- bcc elemental tantalum: revPBE volume 18.6 Å³/atom; vs experiment: volume 18.01 Å³/atom (diffraction)
- tetragonal ordered Hf0.5Ti0.5O2 (I-4m2, #119), +3% strain along [001], no Poisson relaxation: PBEsol mean distance to the nearest neighbour 1.996 Å, shortest distance from Ti to its first shell of neighbours 1.984 Å, longest distance from Ti to its first shell of neighbours 1.999 Å
- orthorhombic TiVSi4 (Amm2, #38): PBE density of states within about 0.2 eV of the Fermi level 0.499 states/eV per atom
- rhombohedral PtCo3SiS2 (R-3m, #166): MACE-MPA-0 (machine-learned potential) bulk modulus 114 GPa